Calculated properties

Crystal	Space group	Theory	Result	measured
Fe<sub>2</sub>Ge<sub>3</sub>	P-4c2, no. 116	r2SCAN0	cell length a 5.759 Å; cell parameter along the c axis 9.140 Å	a = 5.599, c = 8.953 Å (single crystal, 298 K, single-crystal X-ray diffraction)
cubic Laves phase LuAl<sub>2</sub>	-	DFT-PBEsol	cell length a 7.672 Å	a = 7.744 Å (powder XRD)
scheelite-type SrMoO4	I41/a	DFT-PBEsol	cell length a 5.385 Å; cell parameter along the c axis 11.907 Å	a = 5.395, c = 12.026 Å (diffraction)
CaTe<sub>2</sub>O<sub>5</sub>	P2<sub>1</sub>/c, no. 14	r2SCANh	cell length a 9.448 Å; cell parameter along the b axis 5.729 Å; cell parameter along the c axis 11.067 Å; angle between the a and c axes 114.65 deg	-
NaInO<sub>2</sub>	R-3m, no. 166	B3LYP	cell length a 3.271 Å; cell parameter along the c axis 16.491 Å	a = 3.235 Å (rhombohedral delafossite, hexagonal setting)
Hg<sub>3</sub>AsS<sub>4</sub>Cl	P6<sub>3</sub>mc, no. 186	DFT (LDA)	cell length a 7.387 Å; cell parameter along the c axis 8.620 Å	a = 7.451, c = 9.003 Å (hexagonal)
cubic SiP<sub>2</sub>O<sub>7</sub>	Pa-3, no. 205	DFT-PBEsol	cell length a 7.690 Å	a = 7.48 Å (K6_1 type)
α-Cd<sub>3</sub>P<sub>2</sub>	P4<sub>2</sub>/nmc, no. 137	r2SCAN+rVV10	cell length a 8.747 Å; cell parameter along the c axis 12.270 Å	a = 8.74, c = 12.28 Å (D5_9)
ZrW<sub>2</sub>O<sub>8</sub>	P2<sub>1</sub>3, no. 198	PBE+U	cell length a 9.290 Å	a = 9.159 Å (cubic)
C14 Laves phase TaFe<sub>2</sub>	-	DFT-HSE06	cell length a 4.943 Å; cell parameter along the c axis 8.020 Å	a = 4.81, c = 7.85 Å (hexagonal)
tetragonal Mn<sub>2</sub>B	I4/mcm, no. 140	optB86b-vdW	cell length a 5.041 Å; cell parameter along the c axis 4.113 Å	a = 5.15, c = 4.21 Å (CuAl2 type (C16))
CeIn<sub>3</sub>	Pm-3m, no. 221	rVV10	cell length a 4.750 Å	a = 4.688 Å (powder, 293 K, measured on cooling, X-ray diffraction)
rock-salt YbS	Fm-3m	r2SCAN0	cell length a 5.692 Å	a = 5.692 Å
CsTa3O6(SeO3)2	P-3m1	r2SCANh	cell length a 5.537 Å; cell parameter along the c axis 10.648 Å	a = 5.515, c = 10.571 Å (293 K, diffraction)
Cr	Im-3m	DFT-r2SCAN	cell length a 2.961 Å	a = 2.885 Å (bcc, 293 K)
BiCdO<sub>2</sub>Cl	P2<sub>1</sub>/m, no. 11	LAK	cell length a 6.259 Å; cell parameter along the b axis 4.199 Å; cell parameter along the c axis 7.698 Å; angle between the a and c axes 100.73 deg	a = 7.588, b = 4.14, c = 6.059 Å (293 K, powder X-ray diffraction, on the paper's own axes)